First-principles data

IrSe2 (P42/mnm) by PET-MAD-S 1.6 (machine-learned potential) => atomic volume 20 A^3/atom [measured: IrSe2 (Pnma): volume 19.35 Å³/atom (diffraction)]
tetragonal PbCaSn2O6 (No. 123) by TASK => electron band mass 0.27 mₑ
monoclinic Sc2InN3 (No. 12), +0.8% equibiaxial strain in (001) by PET-OMAD-S (machine-learned potential) => elastic strain energy 1.734 meV atom⁻¹, average in-plane stress (σ_xx + σ_yy)/2 (tensile > 0) 2.953 GPa
cubic CsSnBr3 (Pm-3m), +0.5% biaxial strain in the (110) plane by DFT (PBEsol) => calculated smallest valence-to-conduction band gap at the same k-point 0.239 eV
NbW2C3 (P63/mmc) by PET-OMat-S (machine-learned potential) => B_0 257 GPa
orthorhombic Cs2ZrPAs (No. 71) by SevenNet-l3i5 (machine-learned potential) (remark: doubtful: it relaxed to a cell whose proportions differ from the given one's by over 8%) => formation enthalpy -0.4 eV atom⁻¹
monoclinic Zr2TiVSi8 (No. 3) by MACE-MPA-0 (machine-learned potential) (remark: without LO-TO splitting) => highest-frequency Γ mode without LO–TO splitting 364 cm-1
tetragonal Ti2PtCu (No. 123) by SCAN => density of states within about 0.2 eV of the Fermi energy 1.029 states/eV per atom, Fermi-surface average of v_F 2.923 10⁵ m/s
orthorhombic ordered Hf0.5Ti0.5NbSi4 (No. 38) by MACE-MPA-0 (machine-learned potential) => B_0 166 GPa
ZrTiO4 (P-4m2), at 20 GPa by rigid-ion Morse (force field) (remark: doubtful) => atomic volume 10 A^3/atom
InTe (Fm-3m), at 4 GPa by AM05 => density of states within about 0.2 eV of the Fermi energy 0.412 states/eV per atom
cubic PbS (No. 225), with the lattice vectors of PbSe by DFT (PBEsol) => polycrystalline P-wave velocity 3.252 km/s, isotropic aggregate V_S 1.968 km/s, θ_D^el 212.4 K [measured: unstrained PbS (Fm-3m): transverse speed of sound 1900 m/s (300 K, ultrasonic pulse-echo); unstrained PbS (cubic, Fm-3m): Debye temperature 227 K (single crystal); unstrained PbS (galena, Fm-3m): longitudinal speed of sound 3.77 km/s (mean value for mineral)]
ZrSnSe4, 2D form by DFT (r2SCAN) => workfunction 6.0 eV
tetragonal HfOF2 (No. 123), at 3 GPa by MACE-MPA-0 (machine-learned potential) => atomic volume 17 A^3/atom
α-cristobalite SiO2 (No. 96), at 2.5 GPa by HSEsol => calculated E_g 7.5 eV [measured: SiO2 (quartz, P3121) at ambient pressure: band gap 9.0 eV (approximate)]
LaCu2PS2 (I4/mmm) by DFT (PBEsol) => atomic volume 22 A^3/atom